Calculated properties

At the r2SCAN level, tetragonal NbAu$_3$ (space group No. 123) shows a V/N of 17.5 Å^3/atom.
At the PBEsol level, triclinic CaMg$_3$Ta$_2$N$_6$ (space group No. 1) (remark: without LO-TO splitting) shows a highest Γ-point phonon frequency of 866 1/cm.
According to r²SCAN+D3(BJ), monoclinic HfTiSe$_2$Te$_2$ (space group No. 10) (+2% [010] uniaxial strain) has a lowest q = 0 optical phonon frequency ν$_{opt}$ (minus sign if imaginary) of -90.79 1/cm.
At the PBEsol level, orthorhombic Rb$_2$TlSbO$_4$ (space group No. 44) (at the lattice parameters of Rb$_2$TlPO$_4$) shows a lowest q = 0 optical phonon frequency ν$_{opt}$ (minus sign if imaginary) of -40.43 1/cm, a ⟨ε$_∞$⟩ of 4.099 and an isotropically averaged refractive index n(λ → ∞) of 2.025.
At the GFN1-xTB (tight binding) level, tetragonal RePd$_8$ (space group No. 139) shows a bulk elastic modulus of 143 GPa.
At the PET-OMat-S (machine-learned potential) level, Zr2TiMo3N6 (space group P312) shows a G$_{VRH}$ of 162.0 GPa, a Young's modulus E in the Hill approximation of 407.8 GPa, a c$_{11}$ of 434.5 GPa, a c$_{12}$ of 166.6 GPa, a c$_{13}$ of 186.9 GPa and a c$_{33}$ of 628.2 GPa.
At the LDA level, AlB2-type zirconium boride shows a V/N of 9.9 Å^3/atom. Measurements on it find a volume of 10.18 Å³/atom (diffraction).
According to r2SCAN, tetragonal Y$_4$Hg$_3$Zn (space group No. 123) (at a pressure of 8 GPa) has a V/N of 22.5 Å^3/atom.
At the LDA+SOC level, rhombohedral vanadium(II) oxide (space group No. 166) shows a V/N of 8.3 Å^3/atom. In the lab, VO (Fm-3m) shows a volume of 8.57 Å³/atom (diffraction).
According to r2SCAN, zinc-blende GaN (space group F-43m) has a calculated VBM–CBM gap of 2.12 eV. Measurements on GaN (F-43m) find a band gap of 3.28 eV (zinc blende, direct).
According to PBEsol, tetragonal CuHg$_2$AlS$_4$ (space group No. 82) has a G$_{VRH}$ of 23.90 GPa, a Young's modulus E in the Hill approximation of 64.68 GPa, a c$_{11}$ of 94.15 GPa, a c$_{12}$ of 64.84 GPa and a c$_{13}$ of 63.40 GPa.
According to HISS, tetragonal Mg$_2$PdNi (space group No. 123) has a lowest q = 0 optical phonon frequency ν$_{opt}$ (minus sign if imaginary) of 124.8 1/cm.